Computed values

When Te replacing Mg (TeMg) (12-fold site) in MgB$_{7}$ (space group C2/m, #12) (1 in 8) is calculated with HSE06 (remark: doubtful), the calculated largest E$_{g}$ near the Fermi energy is 0.245 eV and the calculated E$_{gap}$ (HOMO-LUMO) is 0.169 eV. As measured, undoped MgB7 (Imma) has a band gap of 1.9 eV (single crystal, UV-vis spectroscopy).
When a neutral Se-site vacancy (VSe) (next to 3 Ge and 3 Sn) in Sn$_{2}$GeSeTe$_{2}$ (space group P3m1, #156) (48-atom cell) is calculated with r2SCANh, the calculated largest E$_{g}$ near the Fermi energy is 0.288 eV and the calculated E$_{gap}$ (HOMO-LUMO) is 0.217 eV.
We ran GW (G₀W₀@PBEsol) on S replacing O (SO) (site 1 of 3) in Sr$_{2}$SnO$_{4}$ (space group P4$_{2}$/ncm, #138) (1 in 16) and found that its calculated largest E$_{g}$ near the Fermi energy is 3.733 eV and its calculated E$_{gap}$ (HOMO-LUMO) is 3.733 eV. Measurements on undoped Sr2SnO4 (Cmce) find an optical gap of 4.6 eV (roughly, at an unstated temperature, by optical absorption).
When vanadium replacing Se (site 1 of 2) in γ-InSe (space group R3m, #160) (1 in 14) is calculated with GW (G₀W₀@r2SCAN), the calculated largest E$_{g}$ near the Fermi energy is 0.388 eV and the calculated E$_{gap}$ (HOMO-LUMO) is 0.388 eV. When undoped InSe (γ, R3m) is measured, the band gap is 1.26 eV (single crystal, 300 K, direct).